At the r2SCAN level, Bi2Ge2O7 (C2/m) shows a unit-cell parameter a of 7.323 Å, a cell length b of 9.101 Å and a c-axis lattice parameter of 4.935 Å. At the r2SCAN level, AgRhF4 (P2_1/c) shows a unit-cell parameter a of 6.085 Å, a cell length b of 4.975 Å and a c-axis lattice parameter of 5.222 Å. At the PBEsol level, Pu2Ni2In (P4/mbm) (remark: not the ground state) shows a unit-cell parameter a of 7.092 Å and a c-axis lattice parameter of 3.752 Å. According to r2SCAN, gold incorporated on the aluminum sublattice (Au_Al) in Ta4AlC3 MAX phase (25% Au substitution) has a unit-cell parameter a of 3.128 Å, a c-axis lattice parameter of 24.19 Å, a mean distance between the dopant and its 12 nearest neighbours of 3.021 Å and a per-atom volume change ΔV/V0 of 0.258 %. At the r2SCAN level, platinum incorporated on the iridium sublattice (Pt_Ir) in NaPbIrH6 (F-43m) (substituted fraction x = 1/4) (remark: doubtful) shows a unit-cell parameter a of 7.486 Å and a per-atom volume change ΔV/V0 of 2.212 %. At the r2SCAN level, sulfur incorporated on the nitrogen sublattice (S_N) (site 2 of 5) in ordered In0.6Ga0.4N (Cm) (substituted fraction x = 1/15) shows a unit-cell parameter a of 5.952 Å, a cell length b of 3.436 Å, a c-axis lattice parameter of 14.36 Å, a mean distance between the dopant and its 4 nearest neighbours of 2.482 Å and a per-atom volume change ΔV/V0 of 4.271 %. At the HSE06 level, Te substituting for Se in K2AgVSe4 (Fddd) (1 in 16) (remark: doubtful: a label or description may not fit the structure that was computed) shows a unit-cell parameter a of 13.64 Å, a cell length b of 6.055 Å and a c-axis lattice parameter of 13.58 Å. At the r2SCAN level, In7AlP4As4 (Pm) shows a unit-cell parameter a of 7.283 Å, a cell length b of 4.206 Å and a c-axis lattice parameter of 13.97 Å. At the r2SCAN level, Au4In5Sn3 (R3m) shows a unit-cell parameter a of 4.676 Å and a c-axis lattice parameter of 46.07 Å. According to r2SCAN, lead incorporated on the silicon sublattice (Pb_Si) in A15 V3Si (25% Pb substitution) has a unit-cell parameter a of 4.762 Å, a mean distance between the dopant and its 12 nearest neighbours of 2.778 Å and a per-atom volume change ΔV/V0 of 5.478 %. At the r2SCAN level, selenium incorporated on the phosphorus sublattice (Se_P) in LaNiP (P6_3/mmc) (substituted fraction x = 1/12) shows a unit-cell parameter a of 4.021 Å, a c-axis lattice parameter of 16.53 Å, a mean distance between the dopant and its 3 nearest neighbours of 2.443 Å and a per-atom volume change ΔV/V0 of 0.607 %. At the r2SCAN level, tantalum incorporated on the niobium sublattice (Ta_Nb) (site 1 of 3) in Nb3V2C2N3 (P3m1) (substituted fraction x = 1/12) shows a unit-cell parameter a of 2.917 Å, a c-axis lattice parameter of 13.87 Å, a mean distance between the dopant and its 6 nearest neighbours of 2.217 Å and a per-atom volume change ΔV/V0 of -0.006 %. At the r2SCAN level, RuIrO4 (Cmmm) shows a unit-cell parameter a of 6.350 Å, a cell length b of 6.360 Å, a c-axis lattice parameter of 3.148 Å, a volumetric mass density of 9.335 g cm⁻³, an average nearest-neighbor distance ⟨dNN⟩ of 1.953 Å and a minimum distance between any two atoms of 1.940 Å. According to r2SCAN, Ca3AuIn3Ge2 (P-62m) has a unit-cell parameter a of 7.374 Å, a c-axis lattice parameter of 4.494 Å, a volumetric mass density of 6.332 g cm⁻³, an average nearest-neighbor distance ⟨dNN⟩ of 2.917 Å and a minimum distance between any two atoms of 2.823 Å. According to r2SCAN, Nb6Mo5Mn (Immm) has a unit-cell parameter a of 4.521 Å, a cell length b of 6.396 Å and a c-axis lattice parameter of 13.54 Å. At the r2SCAN level, copper incorporated on the silicon sublattice (Cu_Si) in Ba2Ga3Si (Fmmm) (substituted fraction x = 1/4) shows a unit-cell parameter a of 8.678 Å, a cell length b of 10.23 Å, a c-axis lattice parameter of 15.12 Å, a mean distance between the dopant and its 3 nearest neighbours of 2.478 Å and a per-atom volume change ΔV/V0 of 0.340 %. According to PBEsol, scandium incorporated on the iron sublattice (Sc_Fe) in linzhiite (FeSi2) (12.5% Sc substitution) has a unit-cell parameter a of 2.713 Å, a c-axis lattice parameter of 5.218 Å, a mean distance between the dopant and its 8 nearest neighbours of 2.553 Å and a per-atom volume change ΔV/V0 of 4.981 %. According to r2SCAN, Rb2LiCoCl6 (P-3m1) has a unit-cell parameter a of 6.922 Å and a c-axis lattice parameter of 5.958 Å. At the r2SCAN level, chlorine incorporated on the germanium sublattice (Cl_Ge) in cubic inverse perovskite Ca3GeO (substituted fraction x = 1/8) shows a unit-cell parameter a of 4.720 Å, a mean distance between the dopant and its 12 nearest neighbours of 3.455 Å and a per-atom volume change ΔV/V0 of 0.964 %. At the r2SCAN level, tellurium incorporated on the copper sublattice (Te_Cu) in stannite Cu2ZnGeS4 (I-42m) (substituted fraction x = 1/8) shows a unit-cell parameter a of 5.325 Å, a c-axis lattice parameter of 10.86 Å, a mean distance between the dopant and its 4 nearest neighbours of 2.745 Å and a per-atom volume change ΔV/V0 of 3.844 %. According to r2SCAN+D3(BJ), NbSeTe (R3m) has a unit-cell parameter a of 3.573 Å, a c-axis lattice parameter of 19.89 Å, a volumetric mass density of 6.787 g cm⁻³, an average nearest-neighbor distance ⟨dNN⟩ of 2.663 Å and an average interlayer spacing of 6.629 Å. At the r2SCAN level, Ta2WMoN4 (P3m1) shows a unit-cell parameter a of 2.884 Å and a c-axis lattice parameter of 11.62 Å. Experimentally, InCrO3 (Pnma) has a = 5.354, b = 7.548, c = 5.16 Å (1.5 K, neutron powder diffraction, on the paper's own axes). At the HSE06 level, InCrO3 (Pnma) (remark: not the ground state) shows a unit-cell parameter a of 5.351 Å, a cell length b of 7.569 Å, a c-axis lattice parameter of 5.155 Å, a volumetric mass density of 6.834 g cm⁻³, an average nearest-neighbor distance ⟨dNN⟩ of 2.013 Å and a minimum distance between any two atoms of 1.968 Å. At the r2SCAN level, aluminum incorporated on the germanium sublattice (Al_Ge) in Sr3GeO5 (P-43m) (substituted fraction x = 1/4) shows a unit-cell parameter a of 5.290 Å, a mean distance between the dopant and its 4 nearest neighbours of 1.769 Å and a per-atom volume change ΔV/V0 of -0.756 %.